Computed values

| Crystal | Symmetry | Case | Functional | Remark | Result | measured |
|---|---|---|---|---|---|---|
| Ba2MnTl2O6 | I4/mmm | - | DFT-r2SCAN | - | magnetic moment 0.00 μ_B/atom | - |
| SnSi2C3 | P3m1 | - | DFT-r2SCAN | doubtful: it includes the strain energy of another functional's geometry | formation energy 0.57 eV/atom | - |
| SnSi3O8 | P2/m | fixed GeSi3O8 cell | DFT-PBE | - | mean nearest-neighbour distance 1.784 Å; average distance from the Sn site to its 6 nearest neighbors 1.991 Å | - |
| Cr4S3OBr4 | - | sheet | DFT (LDA) | - | magnetic moment 1.00 μ_B/atom | - |
| PbGeSiN4 | Pm | - | DFT (LDA) | - | effective mass of electrons 0.25 m0 | - |
| TaNbCN | R3m | - | DFT-r2SCAN | doubtful: it includes the strain energy of another functional's geometry | formation energy -0.97 eV/atom | - |
| Ga5AlN6 | Cm | - | PET-OMat-S (machine-learned potential) | - | average volume per atom 11.6 Å^3/atom | - |
| ideal beta-cristobalite GeO2 | - | (110) in-plane biaxial strain of +1% | AM05 | - | average volume per atom 21.7 Å^3/atom | unstrained GeO2 (P42/mnm): volume 9.21 Å³/atom (diffraction) |
| Sc2CO | R-3m | - | DFT-r2SCAN | - | electronic density of states near the Fermi level (within about 0.2 eV) 0.032 states/eV per atom | - |
| anatase TiO2 | - | C2/c before relaxation | PBEsol0 | doubtful: it includes the strain energy of another functional's geometry | energy relative to anatase 0.010 meV/atom | - |
| Hg2SSe | R-3m | - | DFT-r2SCAN | - | formation energy -0.07 eV/atom | - |
| Fe2AsBr | P-6m2 | at 10 GPa | DFT-PBEsol | - | lattice constant a 3.654 Å; unit-cell edge length c 4.979 Å; density ρ 7.688 g/cm^3; mean nearest-neighbour distance 2.362 Å; shortest center-to-vertex distance in the Br coordination polyhedron 2.506 Å; longest Br–neighbour distance in the first coordination sphere 2.506 Å | - |